First-principles data

We ran HSE06 on trigonal Cd<sub>2</sub>OS (No. 156) and found that its theoretical largest gap near E<sub>F</sub> is 0.494 eV and its theoretical energy separation between the highest filled and lowest empty states is 0.494 eV. When the neutral Cd<sub>Hg</sub> defect in triclinic CdHgZn<sub>2</sub>Se<sub>4</sub> (No. 1) (supercell size: 32 atoms) is calculated with HISS, the theoretical largest gap near E<sub>F</sub> is 1.707 eV and the theoretical energy separation between the highest filled and lowest empty states is 1.707 eV. When triclinic CdHg<sub>6</sub>Te<sub>7</sub> (No. 1) is calculated with PBE0, the theoretical largest gap near E<sub>F</sub> is 0.771 eV and the theoretical energy separation between the highest filled and lowest empty states is 0.771 eV. We ran TM on the neutral H<sub>i</sub> defect in hexagonal NaGeP (No. 186) (supercell size: 24 atoms) and found that its theoretical largest gap near E<sub>F</sub> is 0.732 eV and its theoretical energy separation between the highest filled and lowest empty states is 0.000 eV. When the Sn<sub>Sb</sub> defect (site 2 of 2) in tetragonal CsNaMg<sub>2</sub>Sb<sub>2</sub> (No. 99) (1/8 substitution) is calculated with HISS (remark: doubtful), the theoretical largest gap near E<sub>F</sub> is 0.780 eV and the total spin magnetic moment of the cell is 1 Bohr magnetons. We ran r2SCAN+D3(BJ) on the neutral Vac<sub>Ge</sub> defect in tetragonal Ti<sub>3</sub>GeO<sub>8</sub> (No. 115) (supercell size: 48 atoms) and found that its theoretical largest gap near E<sub>F</sub> is 1.512 eV and its theoretical energy separation between the highest filled and lowest empty states is 0.057 eV. We ran DSH on Na substituting for Ca in CaPdO3 (P6322) (1 in 6) (remark: doubtful: the k-mesh, or the interpolation on it, may be too coarse) and found that its theoretical largest gap near E<sub>F</sub> is 3.648 eV. When rhombohedral Y<sub>2</sub>Sc<sub>3</sub>In<sub>2</sub>N<sub>7</sub> (No. 160) is calculated with DSH, the theoretical largest gap near E<sub>F</sub> is 1.929 eV and the theoretical energy separation between the highest filled and lowest empty states is 1.929 eV. When monoclinic PbCd<sub>5</sub>S<sub>3</sub>Se<sub>3</sub> (No. 8) is calculated with r2SCAN+rVV10, the theoretical largest gap near E<sub>F</sub> is 1.160 eV and the theoretical energy separation between the highest filled and lowest empty states is 1.160 eV. We ran RS-DDH on the Br<sub>F</sub> defect in cubic RhF<sub>3</sub> (No. 227) (1/24 substitution) and found that its theoretical largest gap near E<sub>F</sub> is 3.921 eV and its theoretical energy separation between the highest filled and lowest empty states is 3.921 eV. When GeSi2C2Sn (P1) is calculated with HSE06, the theoretical largest gap near E<sub>F</sub> is 0.397 eV and the theoretical energy separation between the highest filled and lowest empty states is 0.397 eV. When tetragonal BaIn<sub>2</sub>Te<sub>4</sub> (No. 97) is calculated with DSH, the theoretical largest gap near E<sub>F</sub> is 1.977 eV and the theoretical energy separation between the highest filled and lowest empty states is 1.977 eV. We ran HSE06 on Pb substituting for Se (site 2 of 2) in SeO2 (Pmc21) (25% Pb) and found that its theoretical largest gap near E<sub>F</sub> is 1.869 eV and its theoretical energy separation between the highest filled and lowest empty states is 1.869 eV. When monoclinic WMo<sub>3</sub>S<sub>7</sub>Te (No. 6) is calculated with PBEsol, the theoretical largest gap near E<sub>F</sub> is 0.577 eV and the theoretical energy separation between the highest filled and lowest empty states is 0.577 eV. We ran DD-RSH-CAM on the Cd<sub>Hg</sub> defect in orthorhombic MgHgTe<sub>2</sub> (No. 31) (1/8 substitution) and found that its theoretical largest gap near E<sub>F</sub> is 1.635 eV and its theoretical energy separation between the highest filled and lowest empty states is 1.635 eV. When Ag substituting for Sc in wolframite-type ScTaO4 (P2/c) (1 in 4) is calculated with HSE06, the theoretical largest gap near E<sub>F</sub> is 2.986 eV, the theoretical energy separation between the highest filled and lowest empty states is 1.640 eV, the total spin magnetic moment of the cell is 2 Bohr magnetons and the largest on-site spin moment is 0.881 Bohr magnetons. We ran r²SCAN on the neutral Vac<sub>O</sub> defect (site 3 of 3) in monoclinic BaSrGeO<sub>4</sub> (No. 11) (supercell size: 28 atoms) and found that its theoretical largest gap near E<sub>F</sub> is 3.359 eV and its theoretical energy separation between the highest filled and lowest empty states is 3.359 eV. When AgIn3P2Se2 (P-4m2) is calculated with HSE06, the theoretical largest gap near E<sub>F</sub> is 0.946 eV and the theoretical energy separation between the highest filled and lowest empty states is 0.946 eV. We ran r2SCAN0 on the Sn<sub>Pb</sub> defect in tetragonal Sr<sub>4</sub>PbO<sub>5</sub> (No. 79) (1/4 substitution) and found that its theoretical largest gap near E<sub>F</sub> is 4.341 eV and its theoretical energy separation between the highest filled and lowest empty states is 4.341 eV. When the neutral Vac<sub>O</sub> defect in hexagonal TeO<sub>3</sub> (No. 182) (supercell size: 48 atoms) is calculated with DSH, the theoretical largest gap near E<sub>F</sub> is 1.775 eV and the theoretical energy separation between the highest filled and lowest empty states is 1.775 eV. As measured, undoped TeO3 (VF3-type rhombohedral (phase I, beta-TeO3), R-3c) has a band gap of 3.25 eV (powder). When wolframite-type MgWO<sub>4</sub> is calculated with LDA, the theoretical largest gap near E<sub>F</sub> is 3.312 eV and the theoretical energy separation between the highest filled and lowest empty states is 3.312 eV. Experimentally, MgWO4 (P2/c) has a band gap of 4.06 eV (wolframite, monoclinic). We ran AM05 on rhombohedral BiAlO<sub>3</sub> and found that its theoretical largest gap near E<sub>F</sub> is 2.812 eV and its theoretical energy separation between the highest filled and lowest empty states is 2.812 eV. When cubic Sc<sub>4</sub>CdZnO<sub>8</sub> (No. 216) is calculated with HSE06, the theoretical largest gap near E<sub>F</sub> is 4.800 eV and the theoretical energy separation between the highest filled and lowest empty states is 4.800 eV. When a freestanding sheet of InGaTe<sub>2</sub> is calculated with HSE03, the theoretical largest gap near E<sub>F</sub> is 1.867 eV and the theoretical energy separation between the highest filled and lowest empty states is 1.867 eV.